When unstrained NbS2 (3-layer polytype, R3m) is measured, the highest zone-centre phonon is 450 cm⁻¹ (Raman spectroscopy). When 2H-NbS2 (-2.4% (0001) biaxial strain) is calculated with r²SCAN+D3(BJ) (remark: without LO-TO splitting), the highest-frequency Γ mode without LO–TO splitting is 433 cm-1.
When rhombohedral H6 Mn1 Na3 (space group R-3, no. 148) (-3.6% (11-20) biaxial strain) is calculated with HSEsol (remark: without LO-TO splitting), the highest-frequency Γ mode without LO–TO splitting is 1850 cm-1.
When tetragonal Al2 Cu1 Zr1 (space group P4/mmm, no. 123) is calculated with HISS (remark: without LO-TO splitting), the highest-frequency Γ mode without LO–TO splitting is 353 cm-1.
We ran EAM (force field) on Heusler TaCo2Al (remark: without LO-TO splitting) and found that its highest-frequency Γ mode without LO–TO splitting is 277 cm-1.
When monoclinic Bi1 Ca1 F8 Sb1 (space group Cm, no. 8) is calculated with r²SCAN+D3(BJ) (remark: without LO-TO splitting), the highest-frequency Γ mode without LO–TO splitting is 594 cm-1.
We ran DFT-PBEsol on L12 NbRu3 (space group Pm-3m, no. 221) (-2.4% (111) biaxial strain) (remark: without LO-TO splitting) and found that its highest-frequency Γ mode without LO–TO splitting is 241 cm-1.
We ran DFT-PBEsol on rhombohedral Bi1 Mn2 O6 Y1 (space group R3, no. 146) (constrained to the Mg2YBiO6 lattice) (remark: without LO-TO splitting) and found that its highest-frequency Γ mode without LO–TO splitting is 483 cm-1.
When unstrained ZnSe (zinc blende, F-43m) is measured, the highest zone-centre phonon is 205 cm⁻¹ (powder, 300 K, Raman scattering). We ran DFT-PBEsol on zinc blende ZnSe (space group F-43m, no. 216) (+2.25% shear, axes [110] and [001]) (remark: without LO-TO splitting) and found that its highest-frequency Γ mode without LO–TO splitting is 212 cm-1.
When tetragonal Al4 Cu1 Ni1 Rh6 (space group I4/mmm, no. 139) is calculated with DFT-PBEsol (remark: without LO-TO splitting), the highest-frequency Γ mode without LO–TO splitting is 372 cm-1.
We ran PET-OMAD-S (machine-learned potential) on orthorhombic NiGe (-2% uniaxial strain parallel to [001]) (remark: without LO-TO splitting) and found that its highest-frequency Γ mode without LO–TO splitting is 280 cm-1.
When cubic Ga1 Nb1 O4 (space group F-43m, no. 216) is calculated with DFT-PBEsol (remark: without LO-TO splitting), the highest-frequency Γ mode without LO–TO splitting is 1016 cm-1.
When Pb5Se3Te2 (space group Immm) (at 2 GPa) is calculated with DFT (r2SCAN) (remark: without LO-TO splitting), the highest-frequency Γ mode without LO–TO splitting is 145 cm-1.
We ran DFT (r2SCAN) on wurtzite-derived Mg2SbN3 (space group Cmc21) (-0.8% uniaxial strain along [001]) (remark: without LO-TO splitting) and found that its highest-frequency Γ mode without LO–TO splitting is 750 cm-1.
We ran PET-MAD-S 1.6 (machine-learned potential) on rhombohedral ordered ZnS0.2Te0.8 (space group R3m, no. 160) (remark: without LO-TO splitting) and found that its highest-frequency Γ mode without LO–TO splitting is 305 cm-1.
We ran hybrid DFT (HSE06) on tetragonal F4 Rb2 Zn1 (space group I4/mmm, no. 139) (constrained to the Rb2CdF4 lattice) (remark: doubtful: two programs disagree under PBEsol; without LO-TO splitting) and found that its highest-frequency Γ mode without LO–TO splitting is 406 cm-1.
Experimentally, unstrained Li2O (antifluorite, Fm-3m) has a highest zone-centre phonon of 520 cm⁻¹ (powder, Raman spectroscopy). When antifluorite Li2O (-1.5% (110) biaxial strain) is calculated with DFT-PBEsol (remark: without LO-TO splitting), the highest-frequency Γ mode without LO–TO splitting is 562 cm-1.